DFT-PBEsol run on tetragonal ordered In0.5Al0.5Sb (P-4m2, #115), neutral In_Sb, 32-site supercell finished: calculated widest gap near the Fermi level = 0.205 eV, calculated gap between filled and empty levels = 0.000 eV
HSE06@PBE run on InAl2N3 (P3m1) finished: calculated widest gap near the Fermi level = 1.657 eV, calculated gap between filled and empty levels = 1.657 eV
DFT-PBE run on cubic TiO2 (Fd-3m, #227), Ge_Ti, 1 out of 8 finished: calculated widest gap near the Fermi level = 3.377 eV, calculated gap between filled and empty levels = 3.377 eV [experiment: TiO2 (TiO2(B)): band gap = 3.0 eV (n-type)]
PBE0@PBE run on Si3CO8 (C2), neutral O vacancy (site 2 of 4), 24-atom cell finished: calculated widest gap near the Fermi level = 8.021 eV, calculated gap between filled and empty levels = 8.021 eV
r²SCAN+D3(BJ) run on rhombohedral ordered SnS1.25Se0.75 (R3m, #160) finished: calculated widest gap near the Fermi level = 0.965 eV, calculated gap between filled and empty levels = 0.965 eV [experiment: SnS1.25Se0.75 (alloy, P-3m1): optical gap = 1.71 eV (300 K, piezoreflectance)]
DFT-PBE run on cryolite-type Na3ScCl6, Zr_Sc, 1 out of 4 finished: calculated widest gap near the Fermi level = 3.889 eV, calculated gap between filled and empty levels = 0.127 eV
DFT-PBEsol run on trigonal Te (P3_121, #152) finished: calculated widest gap near the Fermi level = 0.246 eV, calculated gap between filled and empty levels = 0.246 eV [experiment: band gap = 0.33 eV (0 K)]
PBE+D3 run on triclinic ordered SnS0.75Se1.25 (P1, #1), P_S (site 3 of 3), 1 out of 6 finished: calculated widest gap near the Fermi level = 0.245 eV, calculated gap between filled and empty levels = 0.000 eV
HSEsol run on alumotantite (AlTaO4), W_Ta, 1 out of 8 finished: calculated widest gap near the Fermi level = 2.688 eV, calculated gap between filled and empty levels = 1.429 eV, net spin moment of the cell = 1 μB, largest spin moment on one atom = 0.432 μB
DFT-PBEsol run on monoclinic Ga4Al3Sb7 (Cm, #8), Te_Sb (site 1 of 7), 1 out of 21 finished: calculated widest gap near the Fermi level = 0.463 eV, calculated gap between filled and empty levels = 0.000 eV
LDA+U run on orthorhombic TiSnO4 (Pmn2_1, #31) finished: calculated widest gap near the Fermi level = 1.897 eV, calculated gap between filled and empty levels = 1.897 eV
hybrid DFT (HSE06) run on AlS, Cd_Al in a sheet, 1 out of 18 finished: calculated widest gap near the Fermi level = 1.517 eV, calculated gap between filled and empty levels = 1.378 eV, largest spin moment on one atom = 0.116 μB
DFT (r2SCAN) run on Li2GeO3 (Cmc21), F substituting for O (4-fold site), 1 in 18 finished: calculated widest gap near the Fermi level = 2.082 eV, calculated gap between filled and empty levels = 1.084 eV [experiment: undoped Li2GeO3 (Cmc21): optical gap = 6.0 eV]
r²SCAN+rVV10 run on trigonal ordered Mg0.5Cd0.5S0.5Se0.5 (P3m1, #156), neutral Vac_Cd, 36-site supercell (remark: doubtful: the moment doesn't fit the electron count, so bands are partly filled on this k-mesh) finished: calculated widest gap near the Fermi level = 1.912 eV, calculated gap between filled and empty levels = 0.000 eV
HSE06@PBE run on trigonal K2NaCl3 (P-3m1, #164) finished: calculated widest gap near the Fermi level = 6.270 eV, calculated gap between filled and empty levels = 6.270 eV
HSE06@PBE run on rutile SnO2 (P4_2/mnm, #136), neutral F_i, 24-site supercell finished: calculated widest gap near the Fermi level = 1.821 eV, calculated gap between filled and empty levels = 1.821 eV, net spin moment of the cell = 1 μB, largest spin moment on one atom = 0.279 μB [experiment: undoped SnO2 (rutile, P42/mnm): band gap = 3.5 eV]